Computed values

Crystal & Space group & System & lab value & Theory & Remark & Result \\
\hline
MnPd & Pm-3m, No. 221 & - & volume 15.63 Å³/atom (diffraction) & revTPSS & not the ground state & volume 14.6 Å³/atom \\
Se5Te & P1, No. 1 & - & - & PBEsol & - & lowest optical phonon at the zone centre (negative if imaginary) 58.18 cm⁻¹ \\
FePdPtNi & Pmmm & - & - & revPBE & - & magnetic moment 1.17 μB/atom \\
HfZrNb2O8 & Pmm2 & +1% biaxial strain in the (001) plane, other dimensions held & - & PBEsol & - & energy relative to the unstrained cell 3.854 meV/atom; mean in-plane stress, positive in tension 6.130 GPa \\
ordered Ta0.5Nb0.5As0.5P0.5 & Imm2, No. 44 & - & - & PBEsol & - & lattice constant a 3.361 Å; lattice constant b 3.389 Å; lattice constant c 11.46 Å; density 9.659 g/cm³; mean distance to the nearest neighbour 2.541 Å; shortest distance from P to its first shell of neighbours 2.513 Å \\
Mo2NbS8W & Cm, No. 8 & external pressure of 6 GPa & - & PBE+D3(BJ) & - & calculated band gap 0.00 eV \\
Ca2O6RuTi & P4/mmm, No. 123 & - & - & r2SCAN & - & density of states within about 0.2 eV of the Fermi level 0.311 states/eV per atom \\
BiIn2GaSe6 & R3 & +1.8% shear strain between [11-20] and [0001] & - & PBE+D3(BJ) & doubtful: the k-points may have missed a band edge, or a crossing of bands & hole mass (harmonic mean over directions) 0.541 m_e \\
Ti4GeSi7 & C2 & +2% uniaxial strain along [001] & - & PBEsol & - & energy relative to the unstrained cell 4.748 meV/atom; uniaxial stress, positive in tension 5.532 GPa \\
calcium zirconate & P3m1, No. 156 & +1% (0001) biaxial strain & unstrained CaZrO3 (Pm-3m): volume 12.99 Å³/atom (diffraction) & rigid-ion Morse (force field) & - & volume 13.0 Å³/atom \\
ordered GaP0.5As0.5 & C2/m, No. 12 & - & GaP0.5As0.5 (alloy, F-43m): band gap 2.05 eV & revPBE & - & calculated band gap 0.50 eV \\
barium selenide & Fm-3m, No. 225 & at the lattice parameters of BaTe & - & r2SCAN & - & static dielectric constant 23.5 \\
Ti5NiGe3Si3 & Imm2 & - & - & LDA & - & density of states within about 0.4 eV of the Fermi level 0.712 states/eV per atom \\
ordered Ga2.5Al2.5C3N & P3m1, No. 156 & [11-20]–[1-100] shear strain: +5.4% & - & vdW-DF-cx & doubtful: the gap is so narrow that the bands may be crossed or inverted & calculated band gap 0.02 eV \\
Ag2O2Pb & I4_1/amd, No. 141 & - & - & r2SCAN & - & lowest optical phonon at the zone centre (negative if imaginary) -216.8 cm⁻¹ \\
LaLiO4V & P4/nmm, No. 129 & ferromagnetic (100) sheets with alternating magnetization & - & PBE & - & largest spin moment on one atom 0.535 μB; energy relative to the ferromagnetic start 10.41 meV per V atom \\
H3TeCCl3 & P2_1/c, No. 14 & uniaxial [010] strain of +1% & unstrained H3TeCCl3 (P21/c): volume 18.84 Å³/atom (diffraction) & r²SCAN+D3(BJ) & - & volume 18.5 Å³/atom \\
Fe2MnNi5 & C222, No. 21 & +2% (001) biaxial strain & - & MEAM (force field) & - & volume 11.7 Å³/atom \\
H2MnO2 & - & sheet, biaxially strained in plane by +2% & - & PBE+D2 & - & ionization potential 1.90 eV \\
YIn3Al2N6 & Cm & - & - & PBE+D2 & doubtful: it includes the strain energy of another functional's geometry & formation energy -0.69 eV/atom \\
Pb4Ga & I4/mmm & - & - & PBE & - & formation energy 0.02 eV/atom \\
ordered Cd0.5Zn0.5S & P3m1, No. 156 & +1% (0001) biaxial strain & - & PBEsol & - & static dielectric constant 9.6 \\
O6Si2Sn & C222, No. 21 & - & - & PBEsol & - & lattice constant a 5.217 Å; lattice constant b 9.554 Å; lattice constant c 5.874 Å; density 3.073 g/cm³; mean distance to the nearest neighbour 1.654 Å; shortest distance from Si to its first shell of neighbours 1.616 Å \\
ZrPtS4 & C2/m & - & - & optB88-vdW & - & formation energy -1.12 eV/atom \\